Calculated properties

Q: What does r²SCAN give for Fe₂Mo₄C (Fd3̄m, cubic)?
A: The shear elastic modulus is 121 GPa, the E is 315 GPa, the lateral contraction ratio ν is 0.30, the D_calc is 9.24 g/cc, the bulk modulus B is 259 GPa and the A^U is 0.04.

Q: What does r²SCAN give for Pt₂CoZr₆ (Amm2, orthorhombic)?
A: The ε_2 at 0.5 eV excluding the intraband (Drude) term is 109, the ε_2 at 0.75 eV excluding the intraband (Drude) term is 75, the ε_2 at 1 eV excluding the intraband (Drude) term is 57, the ε_2 at 1.25 eV excluding the intraband (Drude) term is 36, the ε_2 at 1.5 eV excluding the intraband (Drude) term is 26 and the ε_2 at 2 eV excluding the intraband (Drude) term is 22.

Q: What does r²SCAN give for SrIrIn4 (Pmma)?
A: The absorptive part ε_2 of the interband dielectric function averaged from 800 to 2500 nm is 20.

Task: estimate the r²SCAN result for GdTiGe (I4/mmm).
Answer: saturation magnetic polarisation J_s 1.63 T and DOS spin polarization at E_F 38 %
Experimentally, it has a saturation moment per atom of 2.333 μB (polycrystal, 10 K, saturation magnetisation).

Task: estimate the r2SCAN+U result for CrZnSF₅ (P1, triclinic).
Answer: occupation n_2p per F atom 5.6 and fluorine 2p band centre (filled states only, valence band top at zero) -4.43 eV

Task: estimate the r²SCAN result for Sc₂Ge (Pnma, orthorhombic).
Answer: ρλ figure of merit along the worst transport axis 84.3 ×10⁻¹⁶ Ω m²

Task: estimate the r²SCAN result for Cu₅O₁₀P₂ (P1̄, triclinic).
Answer: incompressibility 76 GPa

Q: What does r²SCAN give for AuP₂ (C2/c, monoclinic)?
A: The D(E_F) with spin-orbit interaction is 0.39 per eV per atom.